Within AM05, Y2AgGe (Amm2) is found to have an atomic volume of 23.4 Å^3/atom.
Within r2SCAN-L, SrYPtGa (Amm2) is found to have an atomic volume of 26.0 Å^3/atom.
TiNb5C3 (R3) was studied in r2SCAN+SOC, where its atomic volume equals 13.9 Å^3/atom.
HfSSe (P3m1, #156) (at 0.5 GPa) was studied in HSE06+D3(BJ), where its atomic volume equals 22.2 Å^3/atom.
Mg2ZnO3 (Immm, #71) was studied in vdW-DF-cx, where its atomic volume equals 10.6 Å^3/atom.
Within PBEsol, Pb3SnO6 (R-3, #148) is found to have an atomic volume of 14.4 Å^3/atom.
Hf2S3Se (Pm, #6) was studied in PET-MAD-S 1.6+D3(BJ) (machine-learned potential), where its atomic volume equals 23.1 Å^3/atom.
Within PET-OMat-S (machine-learned potential), LiCaAs (P6_3/mmc, #194) is found to have an atomic volume of 20.9 Å^3/atom.
Within r2SCAN+SOC, Sr2Mg4Pt2SnPb (Amm2) is found to have an atomic volume of 24.9 Å^3/atom.
CsCl-type LiPd (Pm-3m, #221) ((111) biaxial strain, ε = +3%) was studied in MS-B86bl, where its atomic volume equals 13.7 Å^3/atom. Measurements on unstrained LiPd (Pm-3m) find a volume of 13.19 Å³/atom (diffraction).
MgZn2O3 (I-4m2, #119) ((110) biaxial strain, ε = -0.75%) was studied in PBEsol, where its atomic volume equals 11.8 Å^3/atom.
Na3InP2O8 (C2/m, #12) was studied in r2SCAN, where its atomic volume equals 11.8 Å^3/atom. As measured, Na3InP2O8 (P21/m) has a volume of 11.85 Å³/atom (diffraction).
Within MACE-MPA-0 (machine-learned potential), Pt4Zn6LiAu (I4/mmm, #139) is found to have an atomic volume of 14.8 Å^3/atom.
Within r2SCAN, Ga3AlN3Sb (R3m, #160) is found to have an atomic volume of 15.2 Å^3/atom.
Within HSE03, Al5N2As3 (R3m) is found to have an atomic volume of 17.4 Å^3/atom.
Within optB88-vdW, Sn11C (P3m1, #156) is found to have an atomic volume of 33.1 Å^3/atom.
Within r2SCAN+SOC, TiPdAl (P6_3/mmc, #194) ((0001) biaxial strain, ε = +2%) is found to have an atomic volume of 15.5 Å^3/atom.
Within PET-OMat-S (machine-learned potential), RuRh2Pt (I-4m2, #119) (+1% [001] uniaxial strain) is found to have an atomic volume of 14.4 Å^3/atom.
Si2CGe (Fmm2, #42) (-2.4% [001] uniaxial strain) was studied in MACE-MPA-0 (machine-learned potential), where its atomic volume equals 16.1 Å^3/atom.
MoRh2Cu (Pmmm, #47) was studied in HISS, where its atomic volume equals 13.4 Å^3/atom.
AuRhO2 (R-3m) was studied in r2SCAN, where its atomic volume equals 12.7 Å^3/atom.
Within HSE06, Ca2Mg2PAsI2 (P2/m) is found to have an atomic volume of 28.2 Å^3/atom.
CoRhFeGa (Pmmm, #47) was studied in TM, where its atomic volume equals 12.4 Å^3/atom.
Within HSE12s, WNb2Mo3 (Amm2, #38) is found to have an atomic volume of 16.1 Å^3/atom.